Computed values

KCl
functional: rVV10
bulk modulus: 21 GPa
experiment: bulk modulus 17 GPa (300 K, isothermal)

B2 CsAu
functional: LDA
volume: 33 Å³ per atom
experiment: volume 38.60 Å³/atom (293 K, diffraction)

L21 Cu2NiSn
functional: AM05
formation energy: 0.0 eV per atom
experiment: Cu2NiSn (alloy, Fm-3m): formation enthalpy -56.39 kJ/mol (298 K, tin solution drop calorimetry)

calcite-type FeBO3
functional: r²SCAN
remark: with HSE06's ε∞
highest phonon at Γ with LO-TO splitting: 1388 cm⁻¹

α′-NaV2O5, on the r2SCAN+U structure
functional: r2SCAN+U with independent particles and HSE06's gap, where absorption reaches 1 per μm
calculated optical gap: 1.55 eV
experiment: optical gap 0.9 eV (single crystal, 300 K, ellipsometry)

orthorhombic BaBr2 in Pnma
functional: PBE
lattice constant a: 8.364 Å
lattice constant b: 5.063 Å
lattice constant c: 10.051 Å
experiment: a = 8.276, b = 4.956, c = 9.919 Å (diffraction, on the paper's own axes)

D03-ordered Fe3Al
functional: PBE0
spin moment of Fe: 3.24 μB
experiment: ordered moment 2.14 μB (D03, for Fe, the other Fe site, not Fe1)

monoclinic RhSi in P2_1/c
functional: MACE-MPA-0 (a learned potential that was trained on PBE), at its own relaxed structure and not DFT's
formation energy: -0.8 eV per atom
experiment: RhSi (P213): formation enthalpy -122.17 kJ/mol